Simulation summary

tetragonal MgSn$_{3}$O$_{4}$ (P4mm, No. 99) by rev-vdW-DF2 => electron effective mass m* 0.49 mₑ
orthorhombic SiCl$_{2}$F$_{3}$I (Cmce, No. 64), P = 0.5 GPa by rVV10 => electron effective mass m* 1.29 mₑ
monoclinic AuInGeSe$_{2}$S$_{2}$ (C2, No. 5), +1.6% strain applied along the [100] axis by DFT-r2SCAN => volume per atom 24.8 Å³/atom
trigonal TiZrTaSe$_{6}$ (P3m1, No. 156), under biaxial strain of -1.5% in the (0001) plane by r2SCAN+rVV10 => average DOS within approximately ±0.2 eV of the Fermi level 0.356 states/eV per atom, energy difference ΔE with respect to the unstrained lattice 4.641 meV/atom, average in-plane normal stress (+ tensile, − compressive) -2.186 GPa
Sc3IrZn2 (P4/mmm) by DFT-PBEsol => volume per atom 17.4 Å³/atom
monoclinic Ga$_{4}$Al$_{3}$In$_{3}$P$_{4}$Sb$_{6}$ (Cm, No. 8), P = 1.5 GPa by DFT-PBEsol => volume per atom 26.1 Å³/atom
orthorhombic Cs$_{2}$ZnSi (Cmcm, No. 63) by DFT-PBEsol => wavenumber of the lowest-lying optical phonon at the Brillouin zone centre (negative if imaginary) 33.60 cm⁻¹
trigonal Cd$_{3}$S$_{2}$Te (P$\bar{3}$m1, No. 164) by DFT-r2SCAN => computed E$_{g}$ 0.00 eV
tetragonal Sc$_{2}$HfTiRu$_{2}$Co$_{2}$ (P4mm, No. 99), shear strain of +2.25% between the [001] and [110] directions by PBEsol+DMFT => long-time d-shell moment in the paramagnet (maximum over sites) 0.272 Bohr magnetons, largest instantaneous d-shell moment m$_{inst}$ 1.576 Bohr magnetons, quasiparticle mass renormalization 1.419
tetragonal Ti$_{2}$NiZn$_{5}$ (I4/mmm, No. 139), under biaxial strain of +1% in the (110) plane by DFT-HSE06 => volume per atom 14.3 Å³/atom
tetragonal manganese(II) nitride (I4/mmm, No. 139) by OFR2 => average DOS within approximately ±0.2 eV of the Fermi level 0.649 states/eV per atom, DOS spin polarization near E$_{F}$ -43.90 %, max. atomic spin moment m$_{s}$ 2.850 Bohr magnetons [expt.: ordered moment 3.4 μB (for Mn, 11 K, neutron powder diffraction)]
MnCoP (P-62m), on the lattice of MnRhP by DFT-r2SCAN => magnetization M 1.54 μB/atom [expt.: unstrained MnCoP (Pnma): saturation moment per atom 1 μB (approximate)]